Simulation summary

HSE06 predicts that rhombohedral Ba₂LaTaO₆ (R3̄) (+2.4% strain applied along the [11̄00] axis) (remark: doubtful: the cells may differ in a second way, such as a distortion that only some of them made, so their differences needn't come from the stated change) has a calculated VBM–CBM gap of 5.05 eV.

r2SCAN gives AuInSe2 (P1) a calculated VBM–CBM gap of 1.65 eV.

HSE06 predicts that monoclinic ScGa₅N₆ (Cm) has a calculated VBM–CBM gap of 3.44 eV.

HSE06 gives orthorhombic Si₂CN₄ (Aea2) (+1% biaxial strain in (001), no Poisson relaxation) a calculated VBM–CBM gap of 5.77 eV.

HSE06 gives rhombohedral In₃Ga₂P₂Sb₃ (R3m) a calculated VBM–CBM gap of 0.00 eV.

HSE06 predicts that trigonal Ta₃Mo₃Al₂C₄ (P3̄m1) has a calculated VBM–CBM gap of 0.00 eV.

LDA predicts that rhombohedral AlS (R3̄m) has a calculated VBM–CBM gap of 1.26 eV.

TASK predicts that rhombohedral CdInPSe (R3m) has a calculated VBM–CBM gap of 1.70 eV.

PBEsol+SOC predicts that orthorhombic InAl₂NAs₂ (Immm) has a calculated VBM–CBM gap of 0.00 eV.

LDA gives trigonal La₄Sc₂O₉ (P3̄m1) a calculated VBM–CBM gap of 2.82 eV.

r2SCAN gives trigonal SrMg₂P₂ (P3̄m1) (+0.8% strain applied along the [0001] axis) a calculated VBM–CBM gap of 1.80 eV.

r2SCAN gives orthorhombic MgCd₅Te₆ (C222) a calculated VBM–CBM gap of 1.46 eV.

HISS predicts that cubic Sr₂TiGeO₆ (Fm3̄m) has a calculated VBM–CBM gap of 5.29 eV.

HISS predicts that orthorhombic Sc₃VO₄Br₄ (Fmm2) has a calculated VBM–CBM gap of 4.06 eV.

HISS+SOC gives tetragonal MgGeP₂ (I4̄2d) a calculated VBM–CBM gap of 2.35 eV. When MgGeP2 (sphalerite, F-43m) is measured, the band gap is 2.0 eV.

PBEsol0 predicts that monoclinic PbFe₂I₆ (C2/m) has a calculated VBM–CBM gap of 3.48 eV.

HSE06 gives monoclinic ordered Sc₀.₅Ga₀.₅N (P2/m) a calculated VBM–CBM gap of 2.46 eV.

evGW0@r²SCAN predicts that trigonal ordered Mg₀.₂₅Zn₀.₇₅S (P3m1) has a calculated VBM–CBM gap of 4.04 eV. In the lab, Mg0.25Zn0.75S (alloy, P63mc) shows a band gap of 3.95 eV (film, 300 K, optical transmission).

PBEsol predicts that β-HgS (F4̄3m) (+3% biaxial strain in (001), no Poisson relaxation) has a calculated VBM–CBM gap of 0.00 eV. Experimentally, HgS (F-43m) has an optical gap of 0.54 eV (film, absorption edge from transmission and reflection).

TASK gives trigonal Hf₂SnS₂Se₄ (P3m1) (-2% strain applied along the [112̄0] axis) a calculated VBM–CBM gap of 0.95 eV.

r²SCAN+SOC gives ReWS2Se2 (Cm) a calculated VBM–CBM gap of 0.00 eV.

HISS gives triclinic MgGaAlSeSTe₂ (P1) (+1.5% biaxial strain in (010), no Poisson relaxation) a calculated VBM–CBM gap of 2.92 eV.

HSE06+D3(BJ) gives NbOCl2Br (C2/m) (at 8 GPa) a calculated VBM–CBM gap of 2.86 eV.

r²SCAN+D3(BJ)-ATM predicts that monoclinic NbAu₅ (P2/m) has a calculated VBM–CBM gap of 0.00 eV.

HSE06 predicts that orthorhombic In₆PAs₄Sb (Pmm2) has a calculated VBM–CBM gap of 0.31 eV.

DD-RSH-CAM gives trigonal ordered Cd₀.₂Zn₀.₈Te (P3m1) (biaxial ε_∥ = -2%, (0001) plane) a calculated VBM–CBM gap of 2.09 eV.

BEEF-vdW predicts that tetragonal NbPd₆Ga (P4/mmm) (constrained to the NbNi₆Ga lattice) has a calculated VBM–CBM gap of 0.00 eV.

HSE06 predicts that Hf2GaN (R3m) (at 7.5 GPa) has a calculated VBM–CBM gap of 0.00 eV.

HSE12s predicts that Ca2Zn2Sb2O (P63/mmc) has a calculated VBM–CBM gap of 1.04 eV.

HSE06 predicts that cubic NbRhGe (F4̄3m) has a calculated VBM–CBM gap of 1.36 eV.

HSE06+D3 gives TaSe2H (R3m) a calculated VBM–CBM gap of 2.36 eV.

HSE06 predicts that trigonal Sn₆SiC (P3m1) (biaxial ε_∥ = +0.75%, (0001) plane) has a calculated VBM–CBM gap of 0.00 eV.